Crystal	Symmetry	Case	Method	Remark	Result	experimental value
BZO	No. 140	-	GLLB-SC	-	theoretical band gap 6.21 eV	BaZrO3 (Pm-3m): band gap = 5.02 eV (powder, diffuse reflectance)
Ti<sub>3</sub>Zr<sub>3</sub>SiAs<sub>2</sub>	No. 189	-	r²SCAN	-	density of states within about 0.2 eV of the Fermi level 0.363 states/eV per atom	-
W<sub>8</sub>V	No. 139	(100) facet, 4.7 Å film	r²SCAN	-	density of states within about 0.2 eV of the Fermi level 0.794 states/eV per atom	-
Sn<sub>2</sub>PbBa<sub>3</sub>O<sub>9</sub>	No. 164	V<sub>Sn</sub><sup>0</sup>, 30-atom cell, from the pure elements	GGA-PBEsol	-	formation energy 11.18 eV	-
SnGe2	Imma	-	OFR2	-	density of states within about 0.2 eV of the Fermi level 0.067 states/eV per atom	-
VTi<sub>2</sub>WO<sub>8</sub>	No. 65	(100) facet, 9.8 Å film	r²SCAN+D3(BJ)	not the ground state	magnetic moment 0.25 μB per atom	-
SnNiY	No. 189	(10-10) facet, 6.2 Å film	GGA-PBEsol	-	density of states within about 0.2 eV of the Fermi level 0.814 states/eV per atom	-
Al4SbTe3	I4/mmm	-	GGA-PBEsol	-	density of states within about 0.4 eV of the Fermi level 0.330 states/eV per atom	-
MgAl2O4	Cmcm	Fe substituting for Mg, 1 in 6	HSE	doubtful	theoretical widest gap near the Fermi level 3.942 eV	-
In4S3Se3	C2	(100) surface, 4.9 Å film	HSEsol	-	electron affinity 5.16 eV	-
Ta2Mo13	P-1	neutral Mo vacancy (site 4 of 7), 30-atom cell, Mo-rich	HSE	doubtful: it includes the strain energy of another functional's geometry	formation energy 4.21 eV	-
Sn<sub>17</sub>GaAg<sub>9</sub>	No. 107	-	AM05	-	density of states within about 0.4 eV of the Fermi level 0.384 states/eV per atom	-
Sc2MnGe2	P4/mbm	-	r²SCAN+rVV10	not the ground state	magnetic moment 0.74 μB per atom	-
ordered Sn<sub>0.5</sub>Ge<sub>0.5</sub>Se<sub>2</sub>	No. 1	Te<sub>Se</sub> (site 3 of 4), 1 in 24	LDA	-	substitution energy 0.42 eV	-
YZr3Al8	P3m1	neutral Al vacancy (site 2 of 4), 36-atom cell	WC	-	density of states within about 0.4 eV of the Fermi level 0.579 states/eV per atom	-
K2NaLiAg4I8	P222	-	GGA-PBEsol	-	onset of strong absorption (10 per μm) 2.877 eV; reflectance at 589 nm 17.69 %; refractive index at 589 nm 2.452; extinction coefficient at 589 nm 0.003; refractive index at 193 nm 2.027; extinction coefficient at 193 nm 1.411	-
PtCu3	Fmmm	-	EAM (force field)	-	volume 11.8 Å³ per atom	-
Zn2SiO4-V	Imma	Ge substituting for Si, 1 in 4	r²SCAN	-	lattice constant a 5.769 Å; lattice constant b 11.58 Å; lattice constant c 8.414 Å; mean distance from the doped site to its 4 nearest neighbours 1.769 Å; change in volume per atom 1.616 %	-
GaMn<sub>2</sub>Ge	No. 107	(100) facet, 6.8 Å film	GGA-PBEsol	doubtful	mean distance to the nearest neighbour 2.404 Å; distance between the film's outermost nuclei 5.613 Å; shortest distance between two atoms 2.313 Å	-
NiCo<sub>2</sub>AgF<sub>8</sub>	-	(010) slab, about 10 Å thick (on the ordered crystal's own axes), with Cl for the outermost F	GGA-PBEsol	-	density of states within about 0.2 eV of the Fermi level 0.752 states/eV per atom; spin polarisation near the Fermi level -97.67 %; largest spin moment on one atom 2.810 μB	-
BiCdCsBr<sub>6</sub>	No. 149	(11-20) facet, 10.9 Å film	GGA-PBEsol	-	surface energy 0.15 J/m²	-
La3Cu2Sn2	Immm	(100) surface, 10.9 Å film	GGA-PBEsol	-	density of states within about 0.2 eV of the Fermi level 1.215 states/eV per atom; spin polarisation near the Fermi level 8.61 %; largest spin moment on one atom 0.147 μB	-
Pd<sub>2</sub>HfSi<sub>2</sub>	No. 139	-	r²SCAN	-	formation energy -0.71 eV per atom	-
TlNa<sub>2</sub>As	No. 11	(010) facet, 11.3 Å film	HISS+SOC	-	electron affinity 2.86 eV	-